Simulation summary

| crystal | space group | system | functional | remark | result | measured |
|---|---|---|---|---|---|---|
| WSeTe | - | isolated sheet | r2SCAN | doubtful | valence band maximum below the vacuum level 5.5 eV | - |
| FeCoB2 | Amm2, no. 38 | - | PET-OMat-S (machine-learned potential) | - | atomic volume 8 Å^3/atom | - |
| ordered In0.5Ga0.5S | - | isolated sheet | r²SCAN+D4 | - | calculated band gap E_g 2.5 eV | - |
| ordered Hg0.5Zn0.5Te0.25S0.25Se0.5 | R3m, no. 160 | 1 + 1 superlattice | SevenNet-l3i5 (machine-learned potential) | - | C44 13.62 GPa | - |
| wurtzite AlP | P63mc | - | PBE | - | atomic volume 21 Å^3/atom | - |
| TaVC2 | P-6m2, no. 187 | - | PBE | - | atomic volume 11 Å^3/atom | - |
| TiTaN2 | P-6m2, no. 187 | - | r2SCAN | - | calculated band gap E_g 0.0 eV | - |
| tungsten diselenide (WSe2) | - | isolated sheet, two layers, turned 180°, Se over Se | HSE06@PBE | - | calculated band gap E_g 2.0 eV | - |
| indium monosulfide (InS) | - | isolated sheet, two layers, turned 180°, S over a hollow | PBE+D3(BJ) | - | lattice parameter a 3.864 Å; average nearest-neighbor distance 2.530 Å; separation of the outermost nuclei along the surface normal 13.19 Å; center-to-center interlayer distance 8.013 Å | - |
| WVS2Te2 | P3m1, no. 156 | - | vdW-DF-C09 | - | magnetization M 0.1 Bohr magnetons per atom | - |
| InGaTe2 | - | sheet, two layers, turned 180°, Te over In | HSE06@PBE | doubtful | conduction band minimum below the vacuum level 4.0 eV | - |
| gallium antimonide-I | - | - | PBE | doubtful | empirically predicted hardness H_V 4.184 GPa; longitudinal sound velocity v_l (polycrystalline) 3.925 km/s; transverse elastic wave velocity in the polycrystal 2.287 km/s; θ_D^el 243.1 K | Knoop hardness 4.48 GPa (sphalerite, varies by 0.27 GPa with indenter orientation), longitudinal speed of sound 4.26 km/s (298 K), transverse speed of sound 2.52 km/s, Debye temperature 265.5 K (sphalerite, from elastic constants, from elastic moduli, at 0 K) |
| Cd2AsI | - | isolated sheet, two layers, turned 180°, I over a hollow | LDA | doubtful | work function 4.6 eV | - |
| calcium bromide (CaBr2) | Fm-3m, no. 225 | - | PW91 | - | atomic volume 31 Å^3/atom | CaBr2 (Pnnm): volume 32.74 Å³/atom (diffraction) |
| Mg3SbAs | P2/m, no. 10 | 1 + 1 superlattice | PET-MAD-S 1.6 (machine-learned potential) | - | atomic volume 24 Å^3/atom | - |
| ordered MnAs0.5P0.5 | Pmc21, no. 26 | 3 + 3 superlattice | PET-OMat-S (machine-learned potential) | - | atomic volume 13 Å^3/atom | - |
| HfTiMo2CN3 | P3m1, no. 156 | 1 + 1 superlattice | PBEsol | doubtful | average DOS within approximately ±0.4 eV of the Fermi level 0.609 states/eV per atom | - |
| CsVI3 | P63/mmc, no. 194 | - | r²SCAN+rVV10 | doubtful: it includes the strain energy of another functional's geometry | enthalpy of formation -1.5 eV/atom | - |